LaSbSiO6 in P312 by DFT (r2SCAN) → ΔHf -2.69 eV/atom
DyRuSi in Pnma by DFT-PBE → ΔHf -0.81 eV/atom
Li₂MgSb in Fm3̄m by DFT-PBE → ΔHf -0.39 eV/atom
AcPt₂Si in Cmcm by DFT (r2SCAN) → ΔHf -1.20 eV/atom
dwornikite (NiSO₄·H₂O) by r²SCAN+rVV10 → ΔHf -1.37 eV/atom
Si₂O(BO₃)₂ in Cc by DFT (r2SCAN) → ΔHf -2.75 eV/atom
MoSeCl₃ in C2/c by r²SCAN+rVV10 → ΔHf -1.02 eV/atom
La₅Sn₃ in I4/mcm by DFT-PBE → ΔHf -0.69 eV/atom
Ru2NbSn in Fm-3m by DFT-PBEsol → ΔHf -0.22 eV/atom
α-Na₂MgPb by DFT (r2SCAN) → ΔHf -0.25 eV/atom
Ba₃Bi₂O₆ in R3̄ by DFT-PBE → ΔHf -2.00 eV/atom
ZnIn₂I₄ in P2₁ by r²SCAN+rVV10 → ΔHf -0.57 eV/atom
La₃Lu₅O₁₂ in Pm by DFT-PBE → ΔHf -3.44 eV/atom
Na₄Si₂As₂O₃ in R32 by DFT (r2SCAN) → ΔHf -1.58 eV/atom
CuInS₂ in P3m1 by r²SCAN+rVV10 → ΔHf -0.56 eV/atom [expt.: CuInS2 (I-42d): formation enthalpy -222 kJ/mol (give or take 0.034, from 902 to 1,110 K, by Knudsen-cell mass spectrometry)]
Mn₂Ge₃O₈ in P4₃32 by r²SCAN+U+rVV10 → ΔHf -1.96 eV/atom